{"formula": "cubic NbC", "xc": "PBEsol", "formation energy [eV atom⁻¹]": -0.63, "measured": "formation enthalpy -140 kJ/mol (NaCl-type)"}
{"formula": "TiO2", "sg": "Fm-3m, #225", "case": "in the unit cell of ZrO2", "xc": "LDA", "harmonic mean of the directional hole effective masses [m₀]": 0.571, "measured": "unstrained TiO2 (anatase, I41/amd): hole mass 0.8 m_e"}
{"formula": "CuCo2GaO4", "sg": "C2/m, #12", "xc": "LDA", "shortest Co–X distance (X in the first shell) [Å]": 1.855, "maximum distance from Co to its first-shell neighbors [Å]": 1.886}
{"formula": "tetragonal LaOF", "sg": "P4/nmm, #129", "xc": "PBEsol", "static relative permittivity": 14.6}
{"formula": "Ti4H5", "sg": "P-42m", "case": "-1.5% biaxial strain in the (001) plane", "xc": "SCAN", "electronic DOS in a window of about ±0.2 eV centered on the Fermi energy [states/eV per atom]": 0.541}
{"formula": "Sr2ZrTiO6", "sg": "P4mm", "xc": "r2SCAN", "remark": "doubtful: it includes the strain energy of another functional's geometry", "formation energy [eV atom⁻¹]": -3.53}
{"formula": "InBAl2N4", "sg": "Pmm2, #25", "xc": "PBE", "D_calc [g cm⁻³]": 4.482, "average distance from each atom to its closest neighbor [Å]": 1.771, "a-axis length [Å]": 3.266, "lattice parameter b [Å]": 4.689, "c-axis lattice parameter [Å]": 5.700, "mean B-site bond distance (CN = 5) [Å]": 2.001}
{"formula": "antiperovskite Mn3PdN", "sg": "Pm-3m, #221", "case": "NSP calculation", "xc": "r2SCAN", "remark": "doubtful: it includes the strain energy of another functional's geometry", "energy referenced to the solution from a ferromagnetic initial guess [meV per Mn atom]": 1132}
{"formula": "GaP", "sg": "R-3m, #166", "case": "biaxially strained by +1.5% in the (0001) plane", "xc": "PBE", "E(ε) − E(0) [meV per atom]": 5.062, "mean in-plane stress σ_∥ (positive = tensile) [GPa]": 2.418}
{"formula": "PbZnS2", "sg": "R-3m", "xc": "MACE-MPA-0 (machine-learned potential)", "lowest optical phonon frequency at Γ (imaginary shown as negative) [cm⁻¹]": -49.63}
{"formula": "ordered AlP0.5As0.5", "sg": "R3m, #160", "xc": "SevenNet-l3i5 (machine-learned potential)", "V/N [A^3/atom]": 22.0}
{"formula": "BaPbSn2O6", "sg": "I-42m", "xc": "PBE", "calculated min. direct gap [eV]": 1.344}
{"formula": "BeLa2Sb2Te", "sg": "P-6m2, #187", "case": "P = 6 GPa", "xc": "r²SCAN+SOC", "remark": "doubtful: the gap is so narrow that the bands may be inverted", "effective mass of electrons [m₀]": 0.47}
{"formula": "MoP", "sg": "I41md, #109", "xc": "PET-OMat-S (machine-learned potential)", "V/N [A^3/atom]": 14.5, "measured": "MoP (P-6m2): volume 14.35 Å³/atom (diffraction)"}
{"formula": "Cr4CN3", "sg": "Pm-3m, #221", "case": "P = 7.5 GPa", "xc": "PBEsol", "a-axis length [Å]": 4.012, "D_calc [g cm⁻³]": 6.739, "average distance from each atom to its closest neighbor [Å]": 2.006, "mean Cr-site bond distance (CN = 6) [Å]": 2.006}
{"formula": "Sr3CdF8", "sg": "Pm-3m, #221", "xc": "PBE", "C44 [GPa]": 19.50, "isotropic Poisson ratio (VRH)": 0.334, "longitudinal wave speed c_L in a polycrystal [km s⁻¹]": 4.809, "speed of sound (shear waves, polycrystal) [km s⁻¹]": 2.399, "θ_D from elastic constants [K]": 318.1}